Computed values

| compound | symmetry | experiment | functional | volume [Å³/atom] |
|---|---|---|---|---|
| mercury arsenide (HgAs) | No. 164 | - | optB86b-vdW | 27.5 |
| TiTaSe | P4/nmm | - | r²SCAN+D4 | 18.7 |
| Gd1 I6 Sb1 | No. 5 | - | r²SCAN+rVV10 | 42.5 |
| Ag3 Ca3 F18 La2 V1 | No. 6 | - | PBE0 | 14.2 |
| manganese oxide (Mn5O8) | No. 12 | volume = 10.42 Å³/atom (diffraction) | r²SCAN+U | 10.5 |
| calcium magnesium zirconium oxide (Ca7MgZr12O32) | No. 8 | - | r²SCAN | 14.2 |
| BaHgSnS4 | Ama2 | BaHgSnS4 (Pnn2): volume = 27.66 Å³/atom (diffraction) | r²SCAN+rVV10 | 27.9 |
| Al1 La5 O13 Si2 | No. 6 | - | r²SCAN | 14.2 |